NaTh3 (Pm-3m) by PET-OMat-S (machine-learned potential) -> longitudinal speed of sound in a polycrystal 2.816 km/s, transverse speed of sound in a polycrystal 1.543 km/s, elastic Debye temperature 161.2 K
yttrium diboride, (11-20) thin film, roughly 10 angstroms thick by r2SCAN meta-GGA -> work function 3.02 eV
Zn3HgS2Te2 (P3m1) by SevenNet-0 (machine-learned potential) -> elastic constant C11 51.09 GPa, elastic constant C12 44.28 GPa, elastic constant C13 31.75 GPa, elastic constant C33 79.68 GPa, elastic constant C44 -4.47 GPa, highest zone-centre vibration of the computed cell 260.6 cm⁻¹
fluorite-type cobalt disilicide(311) slab (Fm-3m), film thickness 9.6 Å by revPBE -> density of states within about 0.2 eV of the Fermi level 0.515 states/eV per atom
Hf2ZrTiN4 (P2/m), neutral Ti vacancy, 32-atom cell, chemical potentials of the pure elements by r2SCAN meta-GGA (remark: doubtful: it includes the strain energy of another functional's geometry) -> defect formation energy 1.85 eV
R8 germanium, P on a lattice site (site 2 of 2), substitution level 1/32 by GFN1-xTB (tight binding) -> density of states within about 0.4 eV of the Fermi level 0.190 states/eV per atom
ScInN2 (C2/m) by GGA-PBEsol -> lattice constant a 10.69 Å, lattice constant b 3.233 Å, lattice constant c 5.567 Å, density 6.566 g/cm³, mean distance to the nearest neighbour 2.252 Å, β of the conventional cell 99.20 °
GeSi3O8 (Cmmm), neutral Si vacancy (site 2 of 2), 24-atom cell, chemical potentials of the pure elements by PBE+D3(BJ) (remark: doubtful: it includes the strain energy of another functional's geometry) -> defect formation energy 14.03 eV
In4Sb3N (P-43m) by GGA-PBEsol -> energy of formation 0.13 eV/atom
Sc2AsPO8 (I-4m2) by DFT-LDA -> energy of mixing from ScPO4 and ScAsO4 in the I41/amd structure 6.286 meV/atom
In4GaP4As (Cm) by GGA-PBEsol -> volume 24.7 Å³/atom
Ag2AlGaAs2I2(100) slab (C2), film thickness 9.2 Å by PBEsol+D3 (remark: doubtful: it includes the strain energy of another functional's geometry) -> surface energy 0.65 J/m2
alpha-germanium(II) sulfide, two-dimensional (2D) nanosheet, 2 ML by HSE06@PBE -> computed smallest direct gap 2.119 eV; vs experiment: bulk GeS (Pnma): smallest direct gap = 1.6 eV (single crystal, room-temperature absorption)
reidite (ZrSiO4) (I41/a), (001) surface, 13.3 Å film by GGA-PBE -> mean distance to the nearest neighbour 1.744 Å, distance between the film's outermost nuclei 12.35 Å, shortest distance between two atoms 1.666 Å
GeSi2N4(010) slab (P21/m), film thickness 7.5 Å by PBE0@PBE -> computed band gap 2.94 eV
HfMoC2 (P-3m1), Nb replacing Hf, substitution level 1/9 by MACE-MPA-0 (machine-learned potential) -> substitution energy 0.49 eV
SnSiGe2 (R3m), Al replacing Sn, biaxially strained by +3% in the (0001) plane ({111} in cubic notation), substituted fraction 1/7 by MACE-MPA-0 (machine-learned potential) -> substitution energy 0.09 eV
zirconium(II) iodide (Pmn21), two-dimensional (2D) nanosheet, 2 ML by rev-vdW-DF2 (remark: doubtful: the result may have an error that comes from the set-up or the analysis) -> electron affinity 3.91 eV
theta-aluminum(III) oxide(110) slab (C2/m), film thickness 8.6 Å by PBE+D3(BJ) (remark: doubtful: it includes the strain energy of another functional's geometry) -> surface energy 2.28 J/m2; vs experiment: Al2O3 (phase not stated): mean surface energy = 0.905 J/m² (face)
La3ScGe3 (P-6m2) by vdW-DF2 (remark: doubtful) -> density of states within about 0.2 eV of the Fermi level 0.295 states/eV per atom
HfTiCl8 (P2) by PBE+D3(BJ) -> lattice constant a 6.050 Å, lattice constant b 7.278 Å, lattice constant c 6.199 Å
Ta2MoReS8 (Cm), two-dimensional (2D) nanosheet, 1-layer-thick film by PBE+D3(BJ) -> cleavage energy 0.56 J/m2
Cd2PCl(11-20) slab (P3m1), film thickness 4.3 Å by SCAN -> electron affinity 3.67 eV
Ga6TeSe3S2 (Cm), two-dimensional (2D) nanosheet, 3 ML by HSE06@PBE -> computed band gap 1.82 eV
CdHgSSe(11-20) slab (R3m), film thickness 6.5 Å by PBE+D3 -> surface energy 0.44 J/m2
nickel thiogallate, two-dimensional (2D) nanosheet by r2SCAN meta-GGA -> computed widest gap near the Fermi level 1.136 eV, computed gap between filled and empty levels 1.136 eV
NbWN2I2 (Cm), two-dimensional (2D) nanosheet, 2 ML by DFT-LDA -> density of states within about 0.2 eV of the Fermi level 0.410 states/eV per atom
alpha-calcium metal(110) slab, film thickness 7.8 Å by MEAM (force field) -> surface energy 0.48 J/m2
BaSnP2O8 (C2/m), Si substituting for P, 12.5% Si by GGA-PBE -> net spin moment of the cell 0.997 μB, largest spin moment on one atom 0.300 μB
rutile VO2 (P42/mnm), (100) surface, 9.2 Å film by r2SCAN meta-GGA -> net moment 0.33 μB/atom
Hf2ZrS6 (C2/m) by PBE+D3(BJ) -> hole mass (harmonic mean over directions) 0.636 m_e
In3P2As (P3m1), (11-20) surface, 4.2 Å film by HSE06@PBE -> ionization energy 5.61 eV